Task: estimate the r2SCAN+rVV10 result for H1 N2 Re1 (R3m).
Answer: volume 8.8 Å³ per atom

Q: What does DFT (r2SCAN) give for LiHfPd (P4/nmm)?
A: The volume is 17.0 Å³ per atom.

Task: estimate the r2SCAN+rVV10 result for In3 Ta1 Te4 (Pnma).
Answer: volume 35.8 Å³ per atom

Task: estimate the DFT (r2SCAN) result for Lu3Hf2N4 (C2/m).
Answer: volume 14.0 Å³ per atom

Q: What does r2SCAN+rVV10 give for CsCl-type ScCu (spin-unpolarized)?
A: The volume is 16.8 Å³ per atom.
As measured, ScCu (Pm-3m) has a volume of 17.26 Å³/atom (diffraction).

Q: What does DFT (r2SCAN) give for Nb5 Ni6 Sn6 (Cm)?
A: The volume is 18.4 Å³ per atom.

Task: estimate the r2SCANh result for Cd15 Ge16 N32 Sn1 (P1) (spin-unpolarized).
Answer: volume 13.1 Å³ per atom

Q: What does r2SCAN+rVV10 give for Ca5 N3 (C2/c)?
A: The volume is 19.5 Å³ per atom.

Task: estimate the DFT (PBEsol) result for Al1 Pt1 Si1 (F-43m).
Answer: volume 16.2 Å³ per atom

Q: What does DFT (r2SCAN) give for Al1 Be7 Pd8 (Pm-3m) (spin-unpolarized)?
A: The volume is 11.6 Å³ per atom.

Task: estimate the DFT (r2SCAN) result for Na1 Pd4 Si4 Sr1 (P4/mmm).
Answer: volume 17.8 Å³ per atom

Task: estimate the DFT (r2SCAN) result for NiAs2 (Pbca).
Answer: volume 16.0 Å³ per atom
In the lab, it shows a volume of 16.03 Å³/atom (diffraction).

Task: estimate the DFT (r2SCAN) result for Ni2HfRe3O12 (Cmmm).
Answer: volume 11.0 Å³ per atom

Q: What does DFT (r2SCAN) give for GeO2 (Pbca)?
A: The volume is 9.7 Å³ per atom.
As measured, GeO2 (P42/mnm) has a volume of 9.26 Å³/atom (diffraction).

Q: What does hybrid DFT (HSE06) give for Ge3 O9 Si1 Sr1 (P321)?
A: The volume is 12.5 Å³ per atom.

Q: What does hybrid DFT (HSE06) give for zinc fluoride (P21/m)?
A: The volume is 11.9 Å³ per atom.
Experiment gives ZnF2 (P42/mnm) a volume of 11.56 Å³/atom (diffraction).

Q: What does hybrid DFT (HSE06) give for Zr2NbO2N3 (Cmcm)?
A: The volume is 13.7 Å³ per atom.

Task: estimate the DFT (r2SCAN) result for Hf1 S5 Y2 (C2/m).
Answer: volume 25.8 Å³ per atom
As measured, Hf1 S5 Y2 (Pnma) has a volume of 19.96 Å³/atom (diffraction).

Q: What does DFT (r2SCAN) give for O5 Sc2 Ti1 (Cmc21)?
A: The volume is 12.5 Å³ per atom.

Task: estimate the DFT (r2SCAN) result for Al14 B1 Co16 Si1 (Cm).
Answer: volume 11.1 Å³ per atom

Q: What does HSE06+D3 give for Br1 N1 O2 Rb2 (Pmc21)?
A: The volume is 23.0 Å³ per atom.

Task: estimate the DFT (r2SCAN) result for Al1 K1 O4 Si1 (I-4).
Answer: volume 15.3 Å³ per atom
Experimentally, Al1 K1 O4 Si1 (P63) has a volume of 14.32 Å³/atom (diffraction).

Q: What does hybrid DFT (HSE06) give for S13 Ti1 Zn12 (I-4)?
A: The volume is 20.2 Å³ per atom.

Task: estimate the r2SCAN+U result for La7Ni8HfO16(O2)8 (P1).
Answer: volume 12.4 Å³ per atom

Q: What does DFT (r2SCAN) give for Ir16 O48 Sr7 Zn1 (Cm)?
A: The volume is 13.9 Å³ per atom.

Q: What does DFT (r2SCAN) give for Bi1 La1 O3 (C2/m)?
A: The volume is 18.7 Å³ per atom.

Task: estimate the DFT (r2SCAN) result for MgNiAl2 (P4/mmm).
Answer: volume 15.1 Å³ per atom

Task: estimate the DFT (r2SCAN) result for La15AuO24 (P-1).
Answer: volume 18.1 Å³ per atom

Q: What does r2SCAN+U give for ilmenite-type CuVO3 (R-3)?
A: The volume is 10.1 Å³ per atom.

Q: What does r2SCAN+D4 give for Li1 Sb5 Te2 (R-3m)?
A: The volume is 28.5 Å³ per atom.

Q: What does DFT (r2SCAN) give for Ho3 Pt1 (Pnma)?
A: The volume is 26.8 Å³ per atom.

Task: estimate the DFT (PBEsol) result for Ge1 Ir1 (Pnma).
Answer: volume 15.4 Å³ per atom
When it is measured, the volume is 15.37 Å³/atom (diffraction).